DFT results

- MnS2 (manganese sulfide) (space group Pnma), -0.8% isotropic strain within the (001) plane: PBEsol longest distance from S to its first shell of neighbours 2.302 Å, strain normal to the (001) plane 0.774 %
- BaIn2 (space group P4/nmm), -4.5% uniaxial strain along [110], other dimensions held: r2SCAN (remark: without LO-TO splitting) highest zone-center phonon frequency 139 cm⁻¹
- intermetallic NiFe (space group P4mm), initially P4mm: PBE formation energy -0.04 eV per atom
- CdSnSe2 (cadmium tin selenide) (space group P-4m2), cell parameters taken from CdZnSe2: LAK density of states within about 0.2 eV of the Fermi level 0.137 states/eV per atom
- InGa3Sb3As (space group P3m1): r2SCAN+rVV10 volume 28.5 Å³ per atom
- Hg2SSe (space group P-4m2), +1% biaxial strain in the (001) plane, other dimensions held: PBE mean distance to the nearest neighbour 2.655 Å, shortest distance from Hg to its first shell of neighbours 2.634 Å, longest distance from Hg to its first shell of neighbours 2.717 Å
- In2PAs (space group P-4m2), shear strain of +1.2% between the [110] and [001] directions: RPBE energy relative to the unstrained cell 0.433 meV/atom, shear stress 0.404 GPa
- InAlAs2 (indium aluminum arsenide) (space group P-3m1), cell parameters taken from GaAlAs2: LDA+SOC density of states within about 0.2 eV of the Fermi level 0.301 states/eV per atom, mean Fermi velocity 6.795 10⁵ m/s
- In2Ga3AlN6 (space group P3m1), -1.6% biaxial strain in the (11-20) plane: PBE strain normal to the (11-20) plane 1.206 %
- Co3Ni2Si10 (cobalt nickel silicide) (space group C2/m), uniaxial strain ε = -3% along [100]: r2SCAN lattice constant a 12.12 Å, lattice constant b 3.784 Å, lattice constant c 9.213 Å, density 5.125 g/cm³, mean distance to the nearest neighbour 2.269 Å, shortest distance from Co to its first shell of neighbours 2.256 Å
- In3PAsBi (space group Pm): LDA (remark: doubtful: it includes the strain energy of another functional's geometry) formation energy -0.04 eV per atom
- GePb2O6 (space group C2): GW (G0W0@PBE) computed smallest direct gap 0.548 eV
- Li8O3S (space group P-42m): PBEsol density 1.341 g/cm³, mean distance to the nearest neighbour 1.826 Å, lattice constant a 4.578 Å, lattice constant c 8.011 Å, mean distance from the Li site to its first shell of neighbours 1.789 Å
- PbCd2SSe2 (space group P-3m1), +3.6% isotropic strain within the (0001) plane: PBE energy relative to the unstrained cell 16.79 meV/atom, mean in-plane stress, positive in tension 2.938 GPa
- Cu2InSn (space group P4/mmm), on the lattice of Ag2InSn: PBE mean Fermi velocity 10.70 10⁵ m/s
- MgZnSn2O6 (space group Pm), +1.5% uniaxial strain along [010]: r2SCAN computed smallest direct gap 0.857 eV
- brucite-type H2NiO2, initially P-3m1: LDA net magnetic moment 0.40 μB per atom
- MgZnO2 (space group Cm), Cm order with 44% unlike pairs: TPSS (remark: doubtful: it includes the strain energy of another functional's geometry) energy relative to the Cm order with 56% unlike pairs 0.963 meV/atom
- In5GaP6 (indium gallium phosphide) (space group P-4m2), uniaxial strain ε = -1% along [001]: PBEsol energy relative to the unstrained cell 0.554 meV/atom, uniaxial stress, positive in tension -0.629 GPa
- In4PAs3 (space group R3m), +1.2% uniaxial strain along [11-20]: MACE-MPA-0 (machine-learned potential) volume 29.0 Å³ per atom
- Cd4S3Se (space group P3m1), -1.5% isotropic strain within the (0001) plane: GLLB-SC mean electron effective mass 0.15 electron masses
- CaGeH4 (space group P-6m2): PET-MAD-S 1.6 (machine-learned potential) (remark: doubtful: it relaxed to a cell whose proportions differ from the given one's by over 8%) volume 10.0 Å³ per atom
- Ni5Zn4Ga (space group P4/m), -2.4% uniaxial strain along [001]: r2SCAN volume 11.6 Å³ per atom
- cubic Ca3PCl3, cell parameters taken from Ca3AsCl3: AM05 mean electron effective mass 0.45 electron masses
- Ni6GaAl (space group P4/mmm), +3% biaxial strain in the (001) plane: PBEsol net magnetic moment 0.16 μB per atom
- LiBiO2 (lithium bismuth oxide) (space group P4mm), +3% isotropic strain within the (100) plane: r2SCAN+D4 (remark: doubtful: the cell's symmetry or starting geometry may have kept it from a lower structure) energy relative to the unstrained cell 0.408 meV/atom, mean in-plane stress, positive in tension 0.293 GPa
- VSe2 (vanadium selenide) (space group P-3m1), cell parameters taken from SnSe2: PBE (remark: doubtful) mean Fermi velocity 1.664 10⁵ m/s
- Cs2AgFeCl6 (cesium silver iron chloride) (space group P4/mmm): PBEsol density 4.097 g/cm³, mean distance to the nearest neighbour 2.644 Å, lattice constant a 4.983 Å, lattice constant c 10.48 Å, mean distance from the Fe site to its 6 nearest neighbours 2.429 Å
- TaNbN2 (space group P3m1): PET-MAD-S 1.6 (machine-learned potential) (remark: without LO-TO splitting) highest zone-center phonon frequency 698 cm⁻¹
- SiGe (space group Imm2): PBEsol computed band gap 0.37 eV [experiment: Si0.5Ge0.5 (alloy, amorphous): optical gap = 1.45 eV (film, hydrogenated a-Si,Ge:H, about 50 at.% Ge, glow discharge, Tauc plot)]
- Mo2Se3Te (space group P3m1), 6% unlike-species pairs, P3m1 ordering: r2SCAN+rVV10 computed band gap 0.74 eV [experiment: Mo2Se3Te (alloy, P63/mmc): optical gap = 1.42 eV (1 layer, photoluminescence peak)]
- Mg3Zn2O5 (space group R-3m), at 2 GPa: HSE06 computed band gap 4.08 eV